Calculated properties

[DFT (PBEsol)] Ga₄Al₂P₅Sb (Cm, #8), ε_biax = +1.6% in the (010) plane, all other strains zero: electron effective mass = 0.13 m_e
[DFT (PBE)] PbZrSe₃ (P4mm, #99) (remark: doubtful): electron effective mass = 0.47 m_e
[GLLB-SC] Sc2Ti2O7 (C2/m), +1.5% biaxial strain in the (010) plane (remark: doubtful): electron effective mass = 4.49 m_e
[PBE+D3(BJ)] In2SeS (P-1): electron effective mass = 0.25 m_e
[DFT (PBE)] PbGe₂SiO₈ (C2, #5), under uniaxial strain of +1% in the [100] direction: electron effective mass = 0.69 m_e
[DFT-LDA] CsRbGe₂Br₆ (Pm, #6): electron effective mass = 0.60 m_e
[TPSS] AlBN₂ (R3m, #160), -1% (0001) biaxial strain: electron effective mass = 0.42 m_e
[DFT (PBE)] Ba₂ZrSnO₆ (P4/mmm, #123), -1.2% (001) biaxial strain: electron effective mass = 0.31 m_e
[DFT-LDA] Pb₉TiO₁₁ (P4, #75), -1.5% (001) biaxial strain: electron effective mass = 0.50 m_e
[r2SCAN meta-GGA] ordered AlSe₀.₅S₀.₅ (P6̄m2, #187): electron effective mass = 0.83 m_e
[PBE+D3(BJ)] HfZrS4 (P-3m1), -1.2% biaxial strain in the (0001) plane: electron effective mass = 0.56 m_e
[TASK] AlGaN2 (P3m1), -1.5% uniaxial strain along [1-100]: electron effective mass = 0.25 m_e
[r2SCAN meta-GGA] YInAlN3 (P3m1), -1% biaxial strain in the (0001) plane: electron effective mass = 0.46 m_e
[DFT (PBE)] ordered Si₀.₅Sn₀.₅ (R3m, #160) (remark: doubtful: the gap is so narrow that the bands may be inverted): electron effective mass = 0.12 m_e
[r2SCAN meta-GGA] delafossite AgTaN₂ (R3̄m, #166): electron effective mass = 0.37 m_e
[GLLB-SC] ordered Ge₀.₁₂₅Si₀.₈₇₅C (P3m1, #156): electron effective mass = 0.35 m_e
[DFT (PBE)] orthorhombic chromium(III) vanadate (Cmcm, #63), under uniaxial strain of -1% in the [001] direction: electron effective mass = 1.96 m_e
[optB88-vdW] ordered Cd₀.₅Zn₀.₅Se (P3̄m1, #164): electron effective mass = 0.10 m_e
[PBE+D3(BJ)] ordered AlTe₀.₅Se₀.₅ (R3m, #160): electron effective mass = 0.36 m_e
[DFT (PBEsol)] PbCaHf₂O₆ (P4/mmm, #123): electron effective mass = 0.62 m_e
[GLLB-SC] zinc blende ZnS (F4̄3m, #216), ε_biax = +2.4% in the (001) plane, all other strains zero: electron effective mass = 0.20 m_e [experiment: unstrained ZnS (F-43m): electron mass = 0.2 m_e (infrared cyclotron resonance in pulsed fields)]
[DFT (PBE)] Ba₂SrHf₃O₉ (P3̄m1, #164): electron effective mass = 0.48 m_e
[optB88-vdW] 2H-tungsten(IV) selenide (P6₃/mmc, #194), under uniaxial strain of +2% in the [11̄00] direction (remark: doubtful): electron effective mass = 0.50 m_e
[r2SCAN meta-GGA] Sc₂AlN₃ (Immm, #71), -0.5% (001) biaxial strain: electron effective mass = 0.34 m_e